Calculated properties

compound & space group & case & theory & result & experiment \\
\hline
TlPrAg$_{2}$Te$_{3}$ & No. 160 & - & r²SCAN+rVV10 & ρ$_{calc}$ 7.19 g/cc; ΔE vs. competing phases 49 meV atom⁻¹ & - \\
MgNiSi & No. 63 & - & DFT-r2SCAN & bulk modulus B 132 GPa & - \\
CuTa$_{2}$WS$_{6}$ & No. 182 & - & DFT-PBE & heat of formation -0.9 eV per atom & - \\
V$_{2}$O$_{2}$(OH)$_{3}$ & No. 8 & - & DFT-r2SCAN & ΔE vs. competing phases 5 meV atom⁻¹ & - \\
SrZn$_{2}$N$_{2}$ & No. 141 & - & DFT-r2SCAN & total magnetic moment per atom 0.0 μB per atom & - \\
BaAg$_{2}$O$_{4}$ & No. 65 & - & r²SCAN+rVV10 & ρ$_{calc}$ 5.87 g/cc; ΔE vs. competing phases 97 meV atom⁻¹; atomization energy per atom 3.88 eV per atom & - \\
ScRhAs & F-43m & - & DFT-r2SCAN & volume 18 Å^3/atom & - \\
WFeSn & No. 216 & - & r²SCAN+rVV10 & G-modulus 87 GPa; tensile modulus 229 GPa & - \\
orthorhombic La-123 & - & - & DFT-r2SCAN & ρ$_{calc}$ 6.65 g/cc; ΔE vs. competing phases 5 meV atom⁻¹; atomization energy per atom 5.07 eV per atom; electronic density of states at the Fermi level N(E$_{F}$) 0.23 per eV per atom & - \\
UMgRh$_{2}$ & No. 225 & - & DFT-r2SCAN & total magnetic moment per atom 0.6 μB per atom & - \\
Rb2CuTaS4 & Fddd & - & an optimally tuned hybrid with spin-orbit coupling & theoretical energy band gap 4.2 eV & - \\
CdMnCl4 & Fdd2 & - & r²SCAN+U & total magnetic moment per atom 0.0 μB per atom & - \\
orthorhombic sodium manganese dioxide & - & - & DFT-PBE & total magnetic moment per atom 0.0 μB per atom & - \\
CuFeF$_{6}$ & No. 14 & transition: Curie & PBE+U linear response & θ$_{CW}$ (linear response) -440 K; linear-response magnon bandwidth W 269 meV; linear-response spin-wave stiffness constant 725 meV Å² & - \\
RbCu$_{2}$O$_{2}$ & No. 63 & - & DFT-r2SCAN & volume 15 Å^3/atom & - \\
RbMnF4 & C2/c & - & DFT-r2SCAN & ρ$_{calc}$ 3.93 g/cc; ΔE vs. competing phases 11 meV atom⁻¹; atomization energy per atom 4.24 eV per atom & - \\
LiLa4CoO8 & Cmmm & - & DFT-PBE & heat of formation -2.8 eV per atom & - \\
PbZr$_{5}$Te$_{3}$Se & No. 156 & - & DFT-r2SCAN & ρ$_{calc}$ 7.96 g/cc; ΔE vs. competing phases 89 meV atom⁻¹; atomization energy per atom 4.98 eV per atom; electronic density of states at the Fermi level N(E$_{F}$) 0.46 per eV per atom & - \\
CsNaTa$_{2}$O$_{6}$ & No. 225 & - & DFT-r2SCAN & ρ$_{calc}$ 7.76 g/cc; ΔE vs. competing phases 156 meV atom⁻¹; atomization energy per atom 6.19 eV per atom & - \\
rhombohedral dichromium trisulfide & No. 148 & - & r²SCANh & band gap calculated with the r2SCANh hybrid functional 1.35 eV; E$_{g}$,dir − E$_{g}$ (r2SCANh) 0.05 eV & band gap 0.98 eV (powder, UV-Vis absorption) \\
Cs$_{3}$AgPt$_{2}$Te$_{4}$ & No. 71 & - & DFT-r2SCAN & heat of formation -0.8 eV per atom & - \\
CsAuO2 & C2/c & - & r²SCANh & total magnetic moment per atom 0.0 μB per atom & - \\
calcium sulphate & No. 88 & - & DFT-HSE06 & heat of formation -2.2 eV per atom & CaSO4 (Cmcm): formation enthalpy -1434 kJ/mol (high-temperature oxide melt solution calorimetry) \\
LiEu$_{2}$MgH$_{6}$ & No. 123 & - & DFT-r2SCAN & G-modulus 35.3 GPa; tensile modulus 85 GPa & - \\